Task: estimate the DFT-PBE result for LuSBr (#59).
Answer: computed band gap 2.7 eV

Q: What does revPBE+D3 give for AlGaNAs (#156)?
A: The computed band gap is 0.0 eV.

Task: estimate the DFT-r2SCAN result for GaAuO2 (#99).
Answer: computed band gap 0.0 eV

Q: What does DFT-HSE06 give for Sc2O3 (#167) (P = 4 GPa)?
A: The computed band gap is 6.1 eV.
Measurements on Sc2O3 (bixbyite, Ia-3) at ambient pressure find a band gap of 6.3 eV.

Q: What does HSE06@PBE give for a two-dimensional (2D) nanosheet of GaInS2?
A: The computed band gap is 2.7 eV.

Q: What does DFT-r2SCAN give for RuHfBa2O6 (#123) ((001) biaxial strain, ε = +1.6%) (remark: not the ground state)?
A: The computed band gap is 0.0 eV.

Task: estimate the HSE06@PBE result for Na3NbS4 (P-43m).
Answer: computed band gap 4.1 eV

Q: What does DFT-PBEsol give for VIrSi (F-43m)?
A: The computed band gap is 0.2 eV.

Q: What does HSE06@PBE give for Ge3Sn3N8 (#6)?
A: The computed band gap is 1.7 eV.

Q: What does DFT-PBE give for NaCl-type LaAs ((001) biaxial strain, ε = -2%)?
A: The computed band gap is 0.0 eV.

Task: estimate the DFT (LDA) result for Ni3Pt3CoMn (#115).
Answer: computed band gap 0.0 eV

Q: What does PBE0 give for ZrSi2N4 (#6) (uniaxially strained by -2% along [100])?
A: The computed band gap is 4.0 eV.

Q: What does rev-vdW-DF2 give for TiNbSr2O6 (#123) ((100) biaxial strain, ε = +3%)?
A: The computed band gap is 0.0 eV.

Q: What does DFT (LDA) give for GeBi4Te7 (P-3m1) (+1.2% uniaxial strain along [11-20])?
A: The computed band gap is 0.3 eV.
As measured, unstrained GeBi4Te7 (P-3m1) has a band gap of 0.21 eV (powder, temperature dependence of resistivity in the intrinsic region).

Task: estimate the WC result for NiAs-type PtSb (#194) ((11-20) biaxial strain, ε = +2%).
Answer: computed band gap 0.0 eV
Measurements on unstrained PtSb (B8_1, P63/mmc) find a band gap of 0 eV (a metal, no gap).

Q: What does HSE06@PBE give for WMo3Te8 (P-6m2)?
A: The computed band gap is 1.1 eV.